formula & symmetry & system & functional & remark & result & observed \\
\hline
GeInLi₄ & P6̄m2, No. 187 & - & PBE & - & density of electronic states g(E) within roughly 0.2 eV on either side of the Fermi level 0.323 states/eV per atom & - \\
Heusler InMnNi₂ & - & - & PBEsol & - & magnetic moment 1.07 Bohr magnetons per atom & saturation moment per atom = 1.1 μB (powder, ground-state spontaneous magnetisation) \\
HfO₈Ti₂V & Cm, No. 8 & - & r²SCAN+rVV10 & - & calculated bandgap energy 0.87 eV & - \\
AuPd₃Sn₂ & P3̄m1, No. 164 & - & PBEsol & - & lattice parameter along the a axis 4.545 angstrom; c lattice constant 5.700 angstrom; ρ_calc 12.27 g/cm3; mean NN distance 2.722 angstrom; shortest Sn nearest-neighbour distance 2.658 angstrom; longest Sn–neighbour distance in the first coordination sphere 3.098 angstrom & - \\
LiNbO3-type ZnTiO3 & R3c & +1% uniaxial strain along [1-100] & rigid-ion Morse (force field) & - & strain energy Es 0.878 meV per atom; uniaxial stress (+ tensile, − compressive) 2.782 GPa & - \\
Au₃PdSn & P3m1, No. 156 & -2.25% biaxial strain in the (0001) plane & r2SCAN & - & V/N 19.4 Å3/atom & - \\
Cl₂Mn & C2/m, No. 12 & +2.4% biaxial strain in the (001) plane, other dimensions held & rev-vdW-DF2 & - & magnetic moment 0.00 Bohr magnetons per atom & - \\
F₅Fe₃O & C2/m, No. 12 & - & PBE+U & - & magnetic moment 0.11 Bohr magnetons per atom & - \\
brunogeierite (Fe₂GeO₄) & - & -1.2% biaxial strain in the (110) plane & PBEsol & - & V/N 10.3 Å3/atom & unstrained Fe2GeO4 (Fd-3m): volume = 10.63 Å³/atom (diffraction) \\
Ag₃Bi₂Co₃In₂ & Pmm2, No. 25 & - & PBE & doubtful: it includes the strain energy of another functional's geometry & E_form 0.27 eV atom⁻¹ & - \\
CoRh & Pm3̄m, No. 221 & - & PW91 & - & density of electronic states g(E) within roughly 0.2 eV on either side of the Fermi level 1.616 states/eV per atom; Fermi velocity averaged over the Fermi surface 2.859 10⁵ m/s; spin polarization near the Fermi level -67.19 %; maximum spin magnetic moment on a single atom 2.059 μ_B; energy per atom referenced to the P3̄m1 structure 112.5 meV per atom & - \\
AuCuSb₂ & Cmmm, No. 65 & - & PBEsol & doubtful: it includes the strain energy of another functional's geometry & E_form 0.29 eV atom⁻¹ & - \\
Al₂GaIn₂P₅ & Cm, No. 8 & -2% biaxial strain in the (010) plane & PBE & - & calculated bandgap energy 1.51 eV & - \\
HfO₄Zr & P4̄m2, No. 115 & - & GW (G₀W₀@LDA) & - & calculated lowest direct bandgap 6.204 eV & - \\
Mo2GaC MAX phase & P63/mmc & -2.4% biaxial strain in the (0001) plane & PBEsol & - & density of electronic states g(E) within roughly 0.2 eV on either side of the Fermi level 0.547 states/eV per atom; avg. in-plane stress (+ = tension) -5.486 GPa & - \\
O₄RuSrZn & I4mm, No. 107 & - & PBEsol & - & density of electronic states g(E) within roughly 0.2 eV on either side of the Fermi level 0.462 states/eV per atom & - \\